Computed values

We ran PET-OMat-S (machine-learned potential) on Ba₄PbO₅ (No. 79) (under biaxial strain of +1% in the (001) plane) and found that its atomic volume is 22 A^3/atom.

We ran r²SCAN on Sc₂In₂Ga₃N₇ (No. 160) and found that its atomic volume is 11 A^3/atom.

We ran PBEsol on Ba₃CaTe₄ (No. 65) (under biaxial strain of -1% in the (001) plane) and found that its atomic volume is 39 A^3/atom.

When Ga₅PAs₂Sb₂ (No. 44) is calculated with optPBE-vdW, the atomic volume is 26 A^3/atom.

We ran TM on Al₃PTe₂ (No. 139) and found that its atomic volume is 22 A^3/atom.

We ran HSE06 on Sc7In (Fm-3m) and found that its atomic volume is 24 A^3/atom.

When GaSbSe (Pm) is calculated with rVV10, the atomic volume is 30 A^3/atom.

When CaV₂O₆ (No. 12) is calculated with vdW-DF2, the atomic volume is 15 A^3/atom.

When PdO₂ (No. 205) is calculated with SevenNet-l3i5 (machine-learned potential), the atomic volume is 12 A^3/atom.

We ran rVV10 on Ti2Sn3S7Se3 (P3m1) (-0.75% uniaxial strain along [11-20]) and found that its atomic volume is 23 A^3/atom.

When SiS₂ (No. 33) is calculated with PBEsol, the atomic volume is 21 A^3/atom. Experimentally, SiS2 (I-42d) has a volume of 21.34 Å³/atom (diffraction).

We ran SCAN+rVV10 on perovskite LaScO₃ and found that its atomic volume is 13 A^3/atom. As measured, it has a volume of 13.31 Å³/atom (diffraction).